DFT results

the learned potential PET-MAD, at its own relaxed structure and not DFT's run on IrAl (#198) finished: V0 (MLIP-relaxed structure) = 14.12 Å³ per atom, MLIP formation energy (MLIP-relaxed structures) = -0.822 eV per atom, ML-potential decomposition energy (negative if stable, all structures relaxed with the same potential) = 223 meV/atom; vs observed: IrAl (Pm-3m): formation enthalpy -185.5 kJ/mol, or -0.9613 eV/atom (powder, direct synthesis calorimetry)
the learned potential PET-MAD, at its own relaxed structure and not DFT's run on GaBAs2 (I-42d) finished: V0 (MLIP-relaxed structure) = 17.63 Å³ per atom, MLIP formation energy (MLIP-relaxed structures) = -0.174 eV per atom, ML-potential decomposition energy (negative if stable, all structures relaxed with the same potential) = 107 meV/atom
the learned potential PET-MAD, at its own relaxed structure and not DFT's run on BeAlB4 (Cmmm) finished: V0 (MLIP-relaxed structure) = 7.86 Å³ per atom, MLIP formation energy (MLIP-relaxed structures) = 0.107 eV per atom, ML-potential decomposition energy (negative if stable, all structures relaxed with the same potential) = 195 meV/atom
the learned potential PET-MAD, at its own relaxed structure and not DFT's run on Hg5Cd3Se4 (#156) finished: V0 (MLIP-relaxed structure) = 28.85 Å³ per atom, MLIP formation energy (MLIP-relaxed structures) = -0.378 eV per atom, ML-potential decomposition energy (negative if stable, all structures relaxed with the same potential) = 48 meV/atom
the learned potential PET-MAD, at its own relaxed structure and not DFT's run on MoRu2Ge5 (#5) finished: V0 (MLIP-relaxed structure) = 15.56 Å³ per atom, MLIP formation energy (MLIP-relaxed structures) = -0.164 eV per atom, ML-potential decomposition energy (negative if stable, all structures relaxed with the same potential) = 92 meV/atom
the learned potential PET-MAD, at its own relaxed structure and not DFT's run on Sn2SbI2 (P-3m1) finished: V0 (MLIP-relaxed structure) = 36.50 Å³ per atom, MLIP formation energy (MLIP-relaxed structures) = -0.225 eV per atom, ML-potential decomposition energy (negative if stable, all structures relaxed with the same potential) = 94 meV/atom
the learned potential PET-MAD, at its own relaxed structure and not DFT's run on BaMo3As3 (#176) finished: V0 (MLIP-relaxed structure) = 22.71 Å³ per atom, MLIP formation energy (MLIP-relaxed structures) = -0.593 eV per atom, ML-potential decomposition energy (negative if stable, all structures relaxed with the same potential) = -9 meV/atom
the learned potential PET-MAD, at its own relaxed structure and not DFT's run on Ti3ZnO (#221) finished: V0 (MLIP-relaxed structure) = 13.47 Å³ per atom, MLIP formation energy (MLIP-relaxed structures) = -1.264 eV per atom, ML-potential decomposition energy (negative if stable, all structures relaxed with the same potential) = 46 meV/atom
the learned potential PET-MAD, at its own relaxed structure and not DFT's run on RhH2 (#186) finished: V0 (MLIP-relaxed structure) = 6.71 Å³ per atom, MLIP formation energy (MLIP-relaxed structures) = 0.079 eV per atom, ML-potential decomposition energy (negative if stable, all structures relaxed with the same potential) = 79 meV/atom
the learned potential PET-MAD, at its own relaxed structure and not DFT's run on LiTi2Zn2Al (#123) finished: V0 (MLIP-relaxed structure) = 15.08 Å³ per atom, MLIP formation energy (MLIP-relaxed structures) = -0.271 eV per atom, ML-potential decomposition energy (negative if stable, all structures relaxed with the same potential) = 40 meV/atom
the learned potential PET-MAD, at its own relaxed structure and not DFT's run on ZrBeAs (#129) finished: V0 (MLIP-relaxed structure) = 15.20 Å³ per atom, MLIP formation energy (MLIP-relaxed structures) = -0.552 eV per atom, ML-potential decomposition energy (negative if stable, all structures relaxed with the same potential) = 356 meV/atom
the learned potential PET-MAD, at its own relaxed structure and not DFT's run on HfRh6Si3P (P-6m2) finished: V0 (MLIP-relaxed structure) = 13.95 Å³ per atom, MLIP formation energy (MLIP-relaxed structures) = -0.923 eV per atom, ML-potential decomposition energy (negative if stable, all structures relaxed with the same potential) = 45 meV/atom
the learned potential PET-OMATPES, at its own relaxed structure and not DFT's run on Ba2EuS7 (#5) finished: V0 (MLIP-relaxed structure) = 26.03 Å³ per atom, MLIP formation energy (MLIP-relaxed structures) = -1.458 eV per atom, ML-potential decomposition energy (negative if stable, all structures relaxed with the same potential) = 98 meV/atom
the learned potential PET-MAD, at its own relaxed structure and not DFT's run on Cd2PI (#33) finished: V0 (MLIP-relaxed structure) = 32.37 Å³ per atom, MLIP formation energy (MLIP-relaxed structures) = -0.403 eV per atom, ML-potential decomposition energy (negative if stable, all structures relaxed with the same potential) = -21 meV/atom
the learned potential PET-MAD, at its own relaxed structure and not DFT's run on CaTc2Si2 (#139) finished: V0 (MLIP-relaxed structure) = 17.24 Å³ per atom, MLIP formation energy (MLIP-relaxed structures) = -0.437 eV per atom, ML-potential decomposition energy (negative if stable, all structures relaxed with the same potential) = 79 meV/atom
the learned potential PET-MAD, at its own relaxed structure and not DFT's run on Th3RuBe2Al3 (#189) finished: V0 (MLIP-relaxed structure) = 19.55 Å³ per atom, MLIP formation energy (MLIP-relaxed structures) = -0.428 eV per atom, ML-potential decomposition energy (negative if stable, all structures relaxed with the same potential) = 34 meV/atom
the learned potential PET-MAD, at its own relaxed structure and not DFT's run on ScZr2ON2 (#139) finished: V0 (MLIP-relaxed structure) = 11.82 Å³ per atom, MLIP formation energy (MLIP-relaxed structures) = -2.371 eV per atom, ML-potential decomposition energy (negative if stable, all structures relaxed with the same potential) = 86 meV/atom
the learned potential PET-MAD, at its own relaxed structure and not DFT's run on Sr3Cu2Sb4I2 (I4/mmm) finished: V0 (MLIP-relaxed structure) = 29.08 Å³ per atom, MLIP formation energy (MLIP-relaxed structures) = -0.943 eV per atom, ML-potential decomposition energy (negative if stable, all structures relaxed with the same potential) = 68 meV/atom
the learned potential PET-MAD, at its own relaxed structure and not DFT's run on LiScAl2 (#216) finished: V0 (MLIP-relaxed structure) = 16.94 Å³ per atom, MLIP formation energy (MLIP-relaxed structures) = -0.196 eV per atom, ML-potential decomposition energy (negative if stable, all structures relaxed with the same potential) = 207 meV/atom
the learned potential PET-OMATPES, at its own relaxed structure and not DFT's run on UBe14C8 (#164) finished: V0 (MLIP-relaxed structure) = 7.39 Å³ per atom, MLIP formation energy (MLIP-relaxed structures) = -0.288 eV per atom, ML-potential decomposition energy (negative if stable, all structures relaxed with the same potential) = 18 meV/atom
the learned potential PET-MAD, at its own relaxed structure and not DFT's run on PaPtPb (F-43m) finished: V0 (MLIP-relaxed structure) = 25.33 Å³ per atom, MLIP formation energy (MLIP-relaxed structures) = -0.710 eV per atom, ML-potential decomposition energy (negative if stable, all structures relaxed with the same potential) = 144 meV/atom
the learned potential PET-MAD, at its own relaxed structure and not DFT's run on Mg2InGaN (#156) finished: V0 (MLIP-relaxed structure) = 17.07 Å³ per atom, MLIP formation energy (MLIP-relaxed structures) = -0.445 eV per atom, ML-potential decomposition energy (negative if stable, all structures relaxed with the same potential) = 65 meV/atom
the learned potential PET-OMATPES, at its own relaxed structure and not DFT's run on Re2CoGaGe4 (#2) finished: V0 (MLIP-relaxed structure) = 15.35 Å³ per atom, MLIP formation energy (MLIP-relaxed structures) = 0.043 eV per atom, ML-potential decomposition energy (negative if stable, all structures relaxed with the same potential) = 101 meV/atom
the learned potential PET-MAD, at its own relaxed structure and not DFT's run on Ta3W2Rh3Si4 (#6) finished: V0 (MLIP-relaxed structure) = 14.64 Å³ per atom, MLIP formation energy (MLIP-relaxed structures) = -0.631 eV per atom, ML-potential decomposition energy (negative if stable, all structures relaxed with the same potential) = 70 meV/atom